Calculations on ZrCu<sub>2</sub>Se<sub>2</sub>Te [Imm2] with HSE06 yield a theoretical band gap of 1.13 eV. With SevenNet-l3i5 (machine-learned potential), we obtain for AlIn<sub>2</sub>YN<sub>4</sub> [P4/mmm] a modulus of rigidity (Hill average) of 91.47 GPa, a Young's modulus (Voigt–Reuss–Hill average) of 234.9 GPa, an elastic stiffness constant C<sub>11</sub> of 288.9 GPa, an elastic stiffness constant C<sub>12</sub> of 127.1 GPa, an elastic stiffness constant C<sub>13</sub> of 126.9 GPa and an elastic stiffness constant C<sub>33</sub> of 291.1 GPa. With PBEsol, we obtain for BiAlO<sub>3</sub> [C2/m] (-2% biaxial strain parallel to (001)) a cell volume per atom of 11.8 Å³/atom. With PET-OMat-S (machine-learned potential), we obtain for MnScNS [P4/mmm] a B<sub>0</sub> of 100 GPa. Calculations on BiSn<sub>3</sub>Ag<sub>4</sub>Ba<sub>2</sub> [P-4m2] with r2SCAN yield a theoretical band gap of 0.00 eV. Calculations on In4NP2As [C2] with PBEsol yield a cell volume per atom of 23.0 Å³/atom. Calculations on InIrZrMg [F-43m] with HSEsol yield a CBM effective mass of 0.95 m₀. Calculations on C2H4S2 [Pna21] (at 3 GPa) with r2SCAN+D3(BJ) yield a cell volume per atom of 11.2 Å³/atom. With PET-OMat-S (machine-learned potential), we obtain for Cu<sub>2</sub>Rh<sub>5</sub>Mn [I4/mmm] (remark: without LO-TO splitting) a maximum zone-center phonon frequency (no LO-TO splitting) of 242 cm⁻¹. Calculations on HgMg<sub>3</sub>N<sub>2</sub>O [P4/mmm] with CHGNet 0.3.0 (machine-learned potential) yield a B<sub>0</sub> of 81 GPa. With PBEsol, we obtain for Ni<sub>2</sub>Fe<sub>7</sub> [P-3m1] a formation enthalpy of 0.06 eV per atom. Calculations on CaTeO<sub>3</sub> [P2<sub>1</sub>/c] (same cell size and shape as SrTeO<sub>3</sub>) with HSE06 yield a theoretical band gap of 4.95 eV. Calculations on NiFe<sub>7</sub> [Cmmm] with PET-OMat-S (machine-learned potential) yield a formation enthalpy of 0.00 eV per atom. With HSE06, we obtain for Ni<sub>2</sub>Pt<sub>2</sub>Co<sub>3</sub>Mo [P-4m2] (P = 4 GPa) a density of states within about 0.2 eV of the Fermi energy of 0.481 states/eV per atom, a spin polarization around the Fermi energy of 20.54 % and a maximum site-projected spin moment of 2.122 Bohr magnetons. Calculations on ordered Fe<sub>2</sub>CoSn<sub>0.25</sub>Ge<sub>0.75</sub> [P-43m] with SevenNet-l3i5 (machine-learned potential) yield an isotropic aggregate V<sub>P</sub> of 4.419 km/s, a speed of sound (shear waves, polycrystal) of 1.845 km/s and an elastic-constant Debye temperature T<sub>D</sub> of 269.7 K. With r2SCAN, we obtain for WZnGa2 [I-4m2] a cell volume per atom of 14.7 Å³/atom. With PBEsol+SOC, we obtain for Mg5Co6Al [Immm] (remark: doubtful: the result may owe much to the strain of another method's geometry) a maximum site-projected spin moment of 1.240 Bohr magnetons. Calculations on GaPt<sub>2</sub>Fe [P4/mmm] with HSE06 yield a density of states within about 0.2 eV of the Fermi energy of 0.257 states/eV per atom, a spin polarization around the Fermi energy of -31.19 % and a maximum site-projected spin moment of 3.502 Bohr magnetons. With GW (G0W0 from r2SCAN), we obtain for AlHgBr<sub>4</sub> [P-1] a theoretical band gap of 4.30 eV. With LDA, we obtain for ordered ZrS<sub>0.5</sub>Te<sub>1.5</sub> [P-3m1] (remark: doubtful: it includes the strain energy of another functional's geometry) a formation enthalpy of -1.06 eV per atom. Calculations on BiPd<sub>2</sub>Te [P-6m2] (uniaxial strain ∥ [1-100]: -1.2%) with r2SCAN yield a unit-cell edge length a of 4.217 Å, a lattice constant c of 5.701 Å, a mass density of 10.29 g/cm^3, an average distance from each atom to its closest neighbor of 2.823 Å, a shortest Te–neighbor distance in the first coordination shell of 2.822 Å and a maximum first-shell Te–neighbour separation r<sub>max</sub> of 2.831 Å. With r2SCAN, we obtain for Nb<sub>2</sub>SrBa<sub>3</sub>O<sub>9</sub> [P-3m1] a cell volume per atom of 15.7 Å³/atom. In the lab, Nb2SrBa3O9 (P63/mmc) shows a volume of 16.33 Å³/atom (diffraction). Calculations on CrCoTlO<sub>6</sub> [P312] with HSE06 (remark: doubtful: it includes the strain energy of another functional's geometry) yield a formation enthalpy of -0.94 eV per atom. With HSE06, we obtain for In<sub>3</sub>Zn<sub>2</sub>Y<sub>3</sub> [P-62m] (remark: doubtful: it relaxed to a cell whose proportions differ from the given one's by over 8%) a density of states within about 0.2 eV of the Fermi energy of 0.478 states/eV per atom. With PBEsol, we obtain for a 2D slab of Zr<sub>3</sub>S<sub>4</sub>Se<sub>2</sub> an electron affinity (EA) of 5.29 eV. With SevenNet-0 (machine-learned potential), we obtain for SiPd<sub>2</sub> [I4/mmm] (remark: doubtful: it relaxed to a cell whose proportions differ from the given one's by over 8%) a modulus of rigidity (Hill average) of 19.56 GPa, a Young's modulus (Voigt–Reuss–Hill average) of 56.37 GPa, an elastic stiffness constant C<sub>11</sub> of 181.5 GPa, an elastic stiffness constant C<sub>12</sub> of 158.1 GPa, an elastic stiffness constant C<sub>13</sub> of 144.5 GPa and an elastic stiffness constant C<sub>33</sub> of 182.7 GPa. Calculations on Be<sub>4</sub>KAs<sub>3</sub> [P4/mmm] with PBEsol yield a B<sub>0</sub> of 48 GPa. Calculations on δ-AuSn [P63/mmc] (-0.75% uniaxial strain along [0001]) with HSE06 yield a density of states within about 0.2 eV of the Fermi energy of 0.290 states/eV per atom and an avg. Fermi velocity v<sub>F</sub> of 13.18 10⁵ m/s. Calculations on CuAu-type GaCuTe<sub>2</sub> with WC yield a reflectance at 589 nm of 32.80 %, a n(589 nm) of 3.393, an absorption index k at 589 nm of 0.948, a n(193 nm) of 1.323 and an absorption index k at 193 nm of 2.369. Measurements on GaCuTe2 (I-42d) find a refractive index of 2.83 (at 2480 nm). With PET-OMat-S (machine-learned potential), we obtain for HfSc<sub>2</sub>As<sub>3</sub> [I4/mmm] a B<sub>0</sub> of 97 GPa. Calculations on Ir<sub>3</sub>Ta [Pmmn] with r2SCAN yield a density of states within about 0.4 eV of the Fermi energy of 0.580 states/eV per atom, a modulus of rigidity (Hill average) of 190.9 GPa, a Young's modulus (Voigt–Reuss–Hill average) of 483.4 GPa, a max. Γ phonon freq. (computed cell) of 194.6 cm⁻¹, a VRH Poisson's ratio of 0.266 and an isotropic aggregate V<sub>P</sub> of 5.338 km/s. Calculations on Sb<sub>2</sub>S<sub>3</sub> [Fddd] with r2SCAN yield a cell volume per atom of 27.4 Å³/atom. Experimentally, Sb2S3 (Pnma) has a volume of 24.33 Å³/atom (225 K, diffraction).